PBEsol gives ZrHf2CN2 (Imm2, orthorhombic) a V/N of 12 A^3/atom.
rVV10 predicts that CdCl2-type cobalt dichloride (uniaxially strained by +0.8% along [11-20]) has a c-axis lattice parameter of 17.02 angstrom, a mass per unit volume of 3.443 g/cm3, a mean nearest-neighbour distance of 2.449 angstrom, a shortest Cl–X distance (X in the first shell) of 2.449 angstrom, a longest Cl bond length in the first coordination shell of 2.461 angstrom and a mean lateral strain ε_lat of -0.251 %. As measured, unstrained CoCl2 (CdCl2 type, R-3m) has a = 3.553, c = 17.39 Å. As measured, unstrained CoCl2 (R-3m) has a density of 3.35 g/cm³ (298 K).
PBE gives silver aluminum oxide (P6_3/mmc, hexagonal) (remark: without LO-TO splitting) an ω_max(Γ) of 757 cm⁻¹. Experimentally, AgAlO2 (3-layer polytype, R-3m) has a highest zone-centre phonon of 711 cm⁻¹ (powder, Raman).
PBEsol gives GaAl7N4P4 (Pm, monoclinic) (under +4.5% shear between [010] and [001]) a mean nearest-neighbour distance of 2.048 angstrom, a shortest N–X distance (X in the first shell) of 1.923 angstrom and a longest N bond length in the first coordination shell of 2.135 angstrom.
PBE predicts that HgK4P2 (R-3m, rhombohedral) has a V/N of 37 A^3/atom. Experimentally, HgK4P2 (R-3m) has a volume of 35.78 Å³/atom (diffraction).
PBE+D3(BJ) gives ReVS2Te2 (P-6m2, hexagonal) a V/N of 19 A^3/atom.
PBE gives SrAg4AsBi (R3m, rhombohedral) (remark: doubtful: it includes the strain energy of another functional's geometry) a formation enthalpy of -0.2 eV/atom.
PBE gives Al3Sc3In2N8 (Cm, monoclinic) an avg. NN distance at the Sc site (4 neighbors) of 2.084 angstrom.
LDA gives PbSn2Si (R3m, rhombohedral) (fixed Sn2GeSi cell) (remark: doubtful) a DOS within ~0.2 eV of EF of 0.094 states/eV per atom.
PBE gives Ni2MnIn (Fm-3m) a DOS within ~0.2 eV of EF of 0.691 states/eV per atom, a ⟨vF⟩ of 4.628 10⁵ m/s, a spin polarization near EF of -34.58 % and a max. atomic spin moment ms of 3.465 μB. Measurements on it find an ordered moment of 3.7 μB (for Mn, 15 K, XMCD).
PET-MAD-S 1.6 (machine-learned potential) gives HfGe2SiO8 (Immm, orthorhombic) a lowest optical phonon frequency at Γ (imaginary shown as negative) of -179.8 cm⁻¹.
TPSS predicts that an isolated sheet of indium zinc sulfide (uniaxial strain of -3% parallel to the shortest primitive vector) has a calculated band gap of 0.0 eV.